First-principles data

We ran DFT (PBEsol) on L12 Ni3Pt (space group Pm-3m, no. 221) and found that its incompressibility is 236 GPa.

When monoclinic magnesium tungstate is calculated with r2SCAN meta-GGA, the me* is 2.33 mₑ.

When hexagonal YSc (space group P-6m2, no. 187) (ε_biax = +2.4% in the (0001) plane) is calculated with DFT (PBE), the volume per atom is 30 Å³ per atom.

When trigonal Ge2SbGaTe5 (space group P3m1, no. 156) is calculated with vdW-DF-cx, the DOS within ~0.2 eV of EF is 0.276 states/eV per atom.

When tetragonal ordered Al0.2Sc0.8N (space group I4/m, no. 87) (+1.5% axial strain along [001] at fixed cross-section) is calculated with DFT (PBEsol) (remark: doubtful: the gap is so narrow that the bands may be inverted), the harmonic mean of the directional hole effective masses is 0.374 mₑ.

When chalcopyrite copper gallium diselenide (space group I-42d, no. 122) (ε_biax = -1.5% in the (001) plane) is calculated with PET-OMAD-S+D3(BJ) (machine-learned potential), the volume per atom is 21 Å³ per atom. When unstrained CuGaSe2 (I-42d) is measured, the volume is 21.76 Å³/atom (293 K, diffraction).

We ran GFN1-xTB (tight binding) on hexagonal B2NP (space group P-6m2, no. 187) (remark: doubtful: it relaxed to a cell whose proportions differ from the given one's by over 8%) and found that its incompressibility is 107 GPa.

When cubic Ti3CrN (space group Pm-3m, no. 221) (P = 1.5 GPa) is calculated with DFT (PBEsol), the DOS within ~0.2 eV of EF is 1.000 states/eV per atom and the spin polarisation of the electronic states near the Fermi level is 21.78 %.

When monoclinic ordered Sc0.25In0.25Al0.5N (space group Pm, no. 6) (uniaxial [010] strain of +2.4%) is calculated with DFT (PBE), the me* is 0.25 mₑ.

When rhombohedral ordered BaS0.5Te0.5 (space group R-3m, no. 166) ((0001) in-plane biaxial strain of +1.5%, no out-of-plane cell relaxation) is calculated with HSE06@PBE, the calculated lowest direct band-gap energy E_dir is 2.772 eV.

When trigonal Cd3S2Te (space group P3m1, no. 156) is calculated with DFT-LDA (remark: without LO-TO splitting), the highest-frequency Γ mode without LO–TO splitting is 297 cm^-1.

When trigonal AuCdSn2 (space group P-3m1, no. 164) is calculated with vdW-DF-cx, the DOS within ~0.2 eV of EF is 0.347 states/eV per atom and the Fermi velocity averaged over the Fermi surface is 8.711 10⁵ m/s.